Simulation summary

| Crystal | Space group | System | Method | Remark | Result | measured |
|---|---|---|---|---|---|---|
| Li₂SeO₄ | Cmcm | fixed Li₂SO₄ cell | GGA-PBEsol | - | min. optical phonon freq. at Γ (imag. as negative) 77.89 cm-1; mean electronic dielectric constant ε_∞ 3.115; directionally averaged long-wavelength refractive index 1.765 | - |
| VMn2As12 | C2/c | - | GGA-PBE | - | maximum site-projected spin moment 0.950 Bohr magnetons | - |
| Ca₃PbSe | Pm3̄m | at a pressure of 1 GPa | RPBE+D3 | - | calculated E_gap 0.00 eV | - |
| Pd₂InAl₃ | Fmm2 | - | GGA-PBEsol | - | calculated density 6.695 g cm⁻³; mean nearest-neighbour (NN) spacing 2.629 angstrom; lattice constant a 5.406 angstrom; b-axis length 8.877 angstrom; c-axis lattice parameter 8.447 angstrom; ⟨d⟩ from the Pd site to its 10 NNs 2.671 angstrom | - |
| Au₂Te₂Se | - | atomically thin sheet, fixed Bi₂Te₂Se cell | DFT-LDA | doubtful | DOS within ~0.2 eV of E_F 0.584 states/eV per atom | - |
| Bi₂Te₂S | R3̄m | under biaxial strain of +3.6% in the (0001) plane, other dimensions fixed | HSE | - | calculated E_gap 0.35 eV | unstrained Bi2Te2S (R-3m): band gap = 0.22 eV (polycrystal, from the Seebeck coefficient against temperature) |
| antifluorite Li₂O | - | +1% (111) biaxial strain | r²SCAN | - | atomic volume 8.0 A^3/atom | unstrained Li2O (Fm-3m): volume = 8.18 Å³/atom (diffraction) |
| KLaSn₂O₆ | P4/mmm | at a pressure of 2.5 GPa | PBE0@PBE | - | calculated E_gap 4.06 eV | - |
| ε-FeSi | P2₁3 | +1.6% axial strain in the [111] direction | SevenNet-0 (machine-learned potential) | without LO-TO splitting | maximum zone-center phonon frequency (no LO-TO splitting) 399 cm-1 | unstrained FeSi (cubic B20, P213): highest zone-centre phonon = 454 cm⁻¹ (single crystal, 4 K, far-infrared reflectivity) |
| La₂YTi₃O₉ | P3̄m1 | - | vdW-DF-C09 | - | calculated E_gap 0.00 eV | - |
| NbO₂ | I4₁/amd | - | MACE-MPA-0 (machine-learned potential) | - | atomic volume 12.8 A^3/atom | NbO2 (I41/a): volume = 11.69 Å³/atom (diffraction) |
| InPbSe₂ | P4/mmm | - | MACE-MPA-0 (machine-learned potential) | - | enthalpy of formation -0.49 eV per atom | - |
| BeCd₃S₂Se₂ | P3m1 | +1% (112̄0) biaxial strain | PET-OMAD-S (machine-learned potential) | - | atomic volume 23.8 A^3/atom | - |
| AuAlTeSe | Pmm2 | - | PET-OMat-S+D3(BJ) (machine-learned potential) | - | enthalpy of formation -0.22 eV per atom | - |
| ZrNF | F4̄3m | - | GGA-PBEsol | without LO-TO splitting | maximum zone-center phonon frequency (no LO-TO splitting) 521 cm-1 | - |
| GeBi₂SeTe₃ | - | atomically thin sheet | HSE06@PBE | - | calculated E_g^dir 0.840 eV | - |